PET-OMAD-S+D3(BJ) (machine-learned potential) gives P₂S₃ (P2₁/c) (remark: doubtful: it relaxed to a cell whose proportions differ from the given one's by over 8%) a highest zone-centre vibration of the computed cell of 498.9 cm⁻¹.
PBEsol gives RbCrTeS (Cm) a shear modulus (Hill average) of 21.36 GPa, a Young's modulus (Hill average) of 55.00 GPa, a highest zone-centre vibration of the computed cell of 291.9 cm⁻¹, a largest spin moment on one atom of 2.926 μB, an energy of mixing from RbCrS2 and RbCrTe2 in the R3m structure of 56.28 meV/atom and a Poisson's ratio (Hill average) of 0.287.
PBE0 gives NaGaAsH (P3m1) (remark: doubtful: the step to a band edge, which was taken from another method's bands, may not hold here) a calculated band gap of 2.84 eV.
PBEsol predicts that RhZn2Ga (P4/mmm) (on the lattice of RhCu2Ga) has a resistivity times mean free path, ρλ (in the basal plane) of 7.945 10⁻¹⁶ Ω m² and a resistivity times mean free path, ρλ (along c) of 7.722 10⁻¹⁶ Ω m².
LDA gives NaNbO₃ (P4mm) a volume of 12.1 Å³ per atom. In experiments on NaNbO3 (Pbcm), the volume is 11.88 Å³/atom (diffraction).
r2SCAN gives TiAs (P6₃/mmc) (+4.5% axial strain along [11-20] at fixed cross-section) an electron-phonon coupling constant λ of 0.223 and an electrons' mean free path at 300 K of 5.343 nm.
SevenNet-0+D3(BJ) (machine-learned potential) predicts that K₂TeO₄ (I-42m) (remark: without LO-TO splitting) has a highest zone-center phonon frequency of 770 cm⁻¹.
rVV10 predicts that AuO₂F₆ (P-1) (4 GPa) has a net magnetic moment of 0.11 μB per atom.
PBEsol predicts that CaLa3 (P-6m2) (on the lattice of CaY3) (remark: doubtful) has a mean Fermi velocity of 2.018 10⁵ m/s.
PBEsol predicts that Y₂C₃N₆ (C2/m) has a shear modulus (Hill average) of 45.37 GPa, a Young's modulus (Hill average) of 119.5 GPa, a Poisson's ratio (Hill average) of 0.317, a longitudinal speed of sound in a polycrystal of 6.851 km/s and a transverse speed of sound in a polycrystal of 3.549 km/s.
PET-MAD-S 1.6 (machine-learned potential) gives InGaPSb (P21/m) (remark: without LO-TO splitting) a highest zone-center phonon frequency of 309 cm⁻¹.
r2SCAN predicts that NaClF2 (C2/m) (remark: without LO-TO splitting) has a highest zone-center phonon frequency of 475 cm⁻¹.
vdW-DF3-opt2 predicts that Cu₂O (P4₃2₁2) has a density of states within about 0.4 eV of the Fermi level of 0.072 states/eV per atom and an energy relative to the Pn-3m structure of 155.2 meV/atom.
r2SCAN predicts that stannite Cu₂CdGeSe₄ (I-42m) (-3.6% (001) biaxial strain) has a volume of 22.5 Å³ per atom.
CAM-B3LYP predicts that La₂InFeO₆ (R-3) (remark: not the ground state; without LO-TO splitting) has a highest zone-center phonon frequency of 689 cm⁻¹.
PBEsol gives KSrRhH6 (F-43m) (+2% biaxial strain in the (110) plane) a static dielectric constant of 8.9.
HSEsol gives alpha-NaFeO2-type SrHfN₂ (+1% (0001) biaxial strain) a calculated smallest direct gap of 1.754 eV.
LDA predicts that ordered GaAlTe₂.₅Se₀.₅ (Cm) has a formation energy of -0.38 eV per atom.
r2SCAN-L gives wurtzite ZnO (P63mc) a calculated band gap of 0.93 eV. As measured, it has a band gap of 3.37 eV (wurtzite, bulk).
r2SCAN+SOC gives Ca2Ag2Al (Immm) a density of states within about 0.2 eV of the Fermi level of 0.415 states/eV per atom.
PBEsol predicts that CaV2O6 (C2/m) (+1% uniaxial strain along [001]) has a volume of 15.0 Å³ per atom.
PBEsol predicts that Sc₃CuGa₂AlGe₂ (Amm2) has a bulk modulus of 98 GPa.
HSE06 gives ordered Cd₀.₂Hg₀.₄Zn₀.₄S (Imm2) (in the CdHg₂Zn₂Se₅ lattice) a calculated smallest direct gap of 1.135 eV.
r2SCAN predicts that YZrB₄ (P6/mmm) (superlattice, 1/1 stacking) (remark: doubtful: two programs disagree under PBEsol) has a resistivity from phonons at 300 K (along c) of 11.21 μΩ cm.
PBEsol gives Na₃AuO (Pm-3m) an elastic constant C44 of 19.10 GPa, a Poisson's ratio (Hill average) of 0.240, a longitudinal speed of sound in a polycrystal of 3.576 km/s, a transverse speed of sound in a polycrystal of 2.091 km/s and an elastic Debye temperature of 259.1 K.
LDA gives ordered In₀.₅Ga₀.₅Sn (P4/mmm) (remark: doubtful: it relaxed to a cell whose proportions differ from the given one's by over 8%) a density of states within about 0.2 eV of the Fermi level of 0.449 states/eV per atom and a mean Fermi velocity of 11.96 10⁵ m/s.
HSE06 predicts that Ge₃C (P-4m2) has a calculated band gap of 0.00 eV.
HSE06 predicts that Nb₄B₂SnTe (P-6m2) (+2.4% uniaxial strain parallel to [11-20]) has a density of states within about 0.2 eV of the Fermi level of 0.331 states/eV per atom, an energy relative to the unstrained cell of 5.834 meV/atom and a uniaxial stress, positive in tension of 4.535 GPa.
PBEsol gives InGaZnO₄ (R3m) (-1% uniaxial strain parallel to [0001]) (remark: doubtful) a lattice thermal conductivity along the c axis at 300 K of 16.28 W/(m K).
PBEsol gives V3Mo5 (P4/mmm) (-0.5% biaxial strain in the (001) plane) a volume of 14.3 Å³ per atom.
PBEsol gives orthorhombic OsB₂ (Pmmn) (+1% (001) biaxial strain) a resistivity at 300 K of 29.0 μΩ cm. Experiment gives unstrained OsB2 (orthorhombic, Pmmn) a resistivity of 36 μΩ cm (ceramic, 300 K, four-probe ac resistivity).
PET-MAD-S 1.6 (machine-learned potential) gives CaAl₃Au₄ (P4/mmm) a bulk modulus of 96 GPa.